Simulation summary

Bi3IrS6 (space group R3)
functional: HSE06
computed VBM–CBM gap: 1.44 eV

Fe(OH)2F (space group Cc)
functional: HSE06
computed VBM–CBM gap: 4.06 eV

IrVO4 (space group Cc)
functional: HSE06
computed VBM–CBM gap: 0.80 eV

LiPbOCl (space group C2/m)
functional: DD-r2SCANH with spin-orbit coupling
computed VBM–CBM gap: 4.49 eV

Li5AlS4 (space group P2_1/m)
functional: r2SCAN+rVV10
computed VBM–CBM gap: 4.13 eV

Ca6La3Os (space group P2_1/m)
functional: r2SCAN
computed VBM–CBM gap: 0.00 eV

LaLuSe3 (space group Cmcm)
functional: HSE06
computed VBM–CBM gap: 1.11 eV

Rb2DyCuSe3 (space group R-3m)
functional: PBEsol
remark: 4f levels left out
computed VBM–CBM gap: 0.44 eV

KTaN2 (space group Pna2_1)
functional: HSE06
computed VBM–CBM gap: 3.54 eV
measured: KTaN2 (Pbca): band gap = 2.5 eV (powder, diffuse reflectance)

ordered Zr0.2Ti0.8N (space group C2/m)
functional: PBE
computed VBM–CBM gap: 0.00 eV

Hg5Te2I2 (space group C2/m)
functional: rev-vdW-DF2
computed VBM–CBM gap: 0.32 eV

PdPtI4 (space group P21)
functional: HSE06+D3
computed VBM–CBM gap: 1.62 eV

SrZnB2O5 (space group C2)
functional: r2SCAN
computed VBM–CBM gap: 4.26 eV

Tl4OF2 (space group I-42d)
functional: r2SCAN+rVV10
computed VBM–CBM gap: 1.33 eV

zinc aluminum sulfide (ZnAl2S4) (space group R3m)
functional: r2SCANh
computed VBM–CBM gap: 0.87 eV
measured: ZnAl2S4 (layered hexagonal): band gap = 4.36 eV

disodium acetylide (Na2C2) (space group C2/m), start: r²SCAN
functional: GW (G₀W₀@r2SCAN)
computed VBM–CBM gap: 6.77 eV